Formula & Symmetry & Case & lab value & Method & Remark & Result \\
\hline
trigonal S2 Sc1 Se2 V1 & P3m1 & - & - & PBE+D3(BJ) & - & DOS within ~0.2 eV of EF 0.373 states/eV per atom; spin polarization ratio near the Fermi energy -10.22 %; largest atomic spin magnetic moment 0.778 μB \\
hexagonal Fe1 Pt1 & P-6m2 & - & Fe1 Pt1 (P4/mmm): ordered moment = 2.8 μB (for Fe) & LDA & - & DOS within ~0.2 eV of EF 0.773 states/eV per atom; average vF 4.058 10⁵ m/s; spin polarization ratio near the Fermi energy -46.12 %; largest atomic spin magnetic moment 2.810 μB \\
Ga1 Na1 Te2 & - & nanosheet & - & PBE+SOC & doubtful & DOS within ~0.2 eV of EF 0.315 states/eV per atom \\
orthorhombic Fe2 Mn1 Pd3 & Pmmm & in the MnFe2Ni3 lattice & - & r²SCAN & - & DOS within ~0.2 eV of EF 0.537 states/eV per atom; spin polarization ratio near the Fermi energy -28.93 %; largest atomic spin magnetic moment 3.311 μB \\